At the r2SCAN level, BiB3O6 (P-3) (no spin) shows an atomic volume of 12.3 Å³ per atom. Experiment gives BiB3O6 (C2) a volume of 11.13 Å³/atom (diffraction).